With r2SCAN+rVV10, we obtain for Na3As-type Na3Sb a volume of 28.8 Å³ per atom. Measurements on it find a volume of 29.48 Å³/atom (diffraction). With VASP (HSE06) and PyCCE, we obtain for the NV defect (q = −1) in 3C-SiC with strain components of +0.8%, +0.8% and 0% and isotopic fractions of 2.5% carbon-13 and 2.5% silicon-29 a nuclear memories per centre of 0.560, a Ramsey time T2* of 2.02 µs and a Hahn-echo time T2 of 1.41 ms.